Simulation summary

polar orthorhombic (Pca21) ZrO2 (stress-free) was studied in HSE06, where its a-axis lattice parameter equals 5.268 Å, its unit-cell dimension along the b axis equals 5.057 Å and its cell length c equals 5.083 Å.

Within r2SCAN+rVV10, wurtzite GaN with Zn on 8.33% of the cation sites and Zr on 8.33% of the cation sites ((0001) film at -2% biaxial strain, one quasi-random Ga40Zn4Zr4N48 cell) (remark: not checked against measurements) is found to have an a-axis lattice parameter of 3.159 Å and a cell length c of 5.261 Å.

FE-phase HfO2 (Pca21) with [Al] = 6.25% of cation sites, compensating [V_O] = 1.56% of O sites and the dopants filling consecutive cation c-planes one by one (unstrained Hf30Al2O63 supercell) was studied in HSE06 (remark: not checked against measurements), where its a-axis lattice parameter equals 5.243 Å, its unit-cell dimension along the b axis equals 5.019 Å and its cell length c equals 5.052 Å.

polar orthorhombic (Pca21) ZrO2 with Ti on 6.25% of the cation sites ((111) film, +2% epitaxial strain, one Zr30Ti2O64 SQS supercell) was studied in PBEsol (remark: not checked against measurements), where its a-axis lattice parameter equals 5.310 Å, its unit-cell dimension along the b axis equals 5.065 Å and its cell length c equals 5.081 Å.

Within PBEsol, PbBa (Cmcm) (with b the longest axis and c the shortest) is found to have an a-axis length of 5.292 Å, a length of lattice vector b of 12.634 Å and a cell length c of 4.784 Å. Experimentally, it has a = 5.29, b = 12.6, c = 4.78 Å (on the paper's own axes).

Within PBEsol, AgPd5P (P4/mmm) is found to have an a-axis length of 3.9016 Å and a cell length c of 6.8472 Å.

the rock-salt phase of GaN containing 4.17 at.% Mg (cation basis) and 4.17 at.% O (anion basis) (0 GPa, Ga46Mg2N46O2 quasirandom supercell, single configuration) was studied in PBEsol (remark: not checked against measurements), where its a-axis lattice parameter equals 4.224 Å.

Within PBEsol, rock salt Al0.75Sc0.25N with compensating vacancies on 4.17% of the cation sites and compensating vacancies on 4.17% of the N sites (0 GPa, Al34Sc12N46 quasirandom supercell, single configuration) is found to have an a-axis lattice parameter of 4.185 Å.

Within PBEsol, zinc blende AlN with compensating cation and N vacancies on 2.08% and 2.08% of their respective sites (unstrained Al47N47 supercell) is found to have an a-axis lattice parameter of 4.388 Å.

charge-compensated La/Ga co-doped polar orthorhombic ZrO2 (Pca2_1) with La on 3.12% and Ga on 3.12% of cation sites and vacancies on 1.56% of O sites (0 GPa, Zr30LaGaO63 quasirandom supercell, single configuration) was studied in PBEsol (remark: not checked against measurements), where its a-axis lattice parameter equals 5.259 Å, its unit-cell dimension along the b axis equals 5.044 Å and its cell length c equals 5.092 Å.

Within LDA, layered hexagonal (held flat) Al0.67Sc0.33N with Ge on 12.5% of the cation sites and compensating vacancies on 4.17% of the cation sites (stress-free, one quasi-random Al24Sc16Ge6N48 cell) (remark: not checked against measurements) is found to have an a-axis lattice parameter of 3.417 Å and a cell length c of 4.259 Å.

the anatase modification of TiO2 ((001) film coherently strained by +1% in plane, I41/amd, crystal frame of undistorted anatase with a ≤ b) was studied in LDA (remark: not checked against measurements), where its cell length a equals 3.780 Å, its length of lattice vector b equals 3.780 Å, its unit-cell dimension c equals 9.319 Å and its formula unit volume V_fu equals 33.29 Å^3.